Crystal & Space group & System & Method & Remark & Result & measured \\
\hline
PtBe2 & Fd-3m & (211) surface & DFT (PBE) & - & work function 4.64 eV & - \\
rhombohedral KAc4AsTe4(0001) surface & R-3m & a different cut & DFT (r2SCAN) & - & surface energy 0.49 J/m² & - \\
tetragonal RbLiS & P4/nmm & - & hybrid DFT (HSE06) & - & calculated least direct gap 4.03 eV & - \\
zinc-blende InAs & - & - & r2SCAN+rVV10 & - & volume 28.1 Å³ per atom & volume 27.79 Å³/atom (diffraction) \\
orthorhombic TlAsO3 & Pbcm & - & r2SCAN+rVV10 & - & calculated band gap 2.87 eV & - \\
Ga-doped Ge (10^20.12 cm⁻³) grown at 800 °C & - & - & r2SCAN & an upper limit & log10 of the compensating charge per cm³ 12 & - \\
tetragonal LiGeBO4 & I-4 & - & r2SCAN+rVV10 & - & net moment 0.00 μB per atom & - \\
tetragonal AcNiGe & P4/nmm & - & DFT (r2SCAN) & - & density 8.67 g/cm³; energy above competing phases 71 meV/atom; cohesive energy 4.62 eV/atom; states at Fermi level 0.68 per eV per atom & - \\
orthorhombic Ag11Sb & Cmcm & - & DFT (r2SCAN) & - & energy of formation 0.02 eV per atom & - \\
rhombohedral PbUO4 & R-3m & - & DD-r2SCANH with spin-orbit coupling & - & excess of the least direct gap over the band gap by DD-r2SCANH 0.16 eV & - \\
ZrO2: monoclinic ZrO2 with 1 N, 1 Ti and 1 H added, and 1 Zr removed, in charge state −2, structure 9dc552 & - & - & PBEsol & - & energy from the start -2.29 eV & - \\
contact with 3 atomic layers of MgS sandwiched between Ca and GaAs(110) & - & - & DFT (PBEsol) & - & log10 of the density of mid-gap states 12.56 per eV and cm²; work of separation 1.32 J/m² & - \\
rhombohedral Ag3Se4Cl & R3m & - & r2SCAN+rVV10 & - & net moment 0.00 μB per atom & - \\
tetragonal BaPdGe3 & I4mm & - & r2SCAN+rVV10 & - & energy of formation -0.61 eV per atom & - \\
NV defect (q = −1) in 3C-SiC with strain components of +2%, +2% and +2% and isotopic fractions of 0.53% carbon-13 and 2.68% silicon-29 & - & - & r2SCAN hyperfine tensors & - & nuclear memories per centre 0.474 & - \\
MgBe2N2 & P-3m1 & - & DFT (r2SCAN) & - & volume 7.6 Å³ per atom & volume 7.70 Å³/atom (diffraction) \\